DFT results

crystal & space group & method & result & observed \\
\hline
akimotoite (MgSiO$_{3}$) & No. 148 & PBE & energy of formation -2.68 eV/atom & formation enthalpy -1486.6 kJ/mol, or -3.0815 eV/atom (ilmenite, 298 K) \\
orthorhombic Ba$_{3}$GeS$_{5}$ & No. 62 & optB86b-vdW & volume 27.2 Å³/atom & volume 27.49 Å³/atom (296 K, diffraction) \\